First-principles data

Within evGW0 from r2SCAN, CsGaS₂-mC16 is found to have a minimum direct band gap (evGW0) of 5.44 eV.

orthorhombic Mg₂SeS (space group Pmc2₁, #26) was studied in evGW0 from r2SCAN, where its minimum direct band gap (evGW0) equals 5.24 eV.

Within evGW0 from r2SCAN, (XeF2)(TeF6) (space group R-3) is found to have a minimum direct band gap (evGW0) of 8.37 eV.

Within evGW0 from r2SCAN, trigonal SrMg₂N₂ (space group P-3m1, #164) is found to have a minimum direct band gap (evGW0) of 3.51 eV.

Na3BiO4 (space group P2/c) was studied in evGW0 from r2SCAN, where its minimum direct band gap (evGW0) equals 3.65 eV. In the lab, Na3BiO4 (P2/c) shows a band gap of 2.61 eV (monoclinic, powder).

tetragonal lithium boron nitride (space group P4₂/mnm, #136) was studied in evGW0 from r2SCAN, where its minimum direct band gap (evGW0) equals 6.46 eV.

Within evGW0 from r2SCAN, trigonal Ge₃I₄Br₂ (space group P-3m1, #164) is found to have a minimum direct band gap (evGW0) of 2.83 eV.

triclinic AgGa₆Br₆Cl₅ (space group P1, #1) was studied in evGW0 from r2SCAN, where its minimum direct band gap (evGW0) equals 3.05 eV.

tetragonal ZnH₄As₂O₈ (space group I-42d, #122) was studied in evGW0 from r2SCAN, where its minimum direct band gap (evGW0) equals 7.75 eV.

Within evGW0 from r2SCAN, RbScAl4CSe6 (space group F-43m) is found to have a minimum direct band gap (evGW0) of 3.45 eV.

Within evGW0 from r2SCAN, orthorhombic SrCaHf₂O₆ (space group Pmc2₁, #26) is found to have a minimum direct band gap (evGW0) of 7.06 eV.

orthorhombic SrNb₂Se₄ (space group Pbcm, #57) was studied in evGW0 from r2SCAN, where its minimum direct band gap (evGW0) equals 1.22 eV.

Within evGW0 from r2SCAN, tetragonal Be₂GeSiAs₄ (space group I-4, #82) is found to have a minimum direct band gap (evGW0) of 2.02 eV.

hexagonal WSi₂N₄ (space group P6₃/mmc, #194) was studied in evGW0 from r2SCAN, where its minimum direct band gap (evGW0) equals 3.21 eV.

Within evGW0 from r2SCAN, chalcopyrite AgAlS2 (space group I-42d) is found to have a minimum direct band gap (evGW0) of 3.67 eV. Experimentally, it has a band gap of 3.13 eV (chalcopyrite).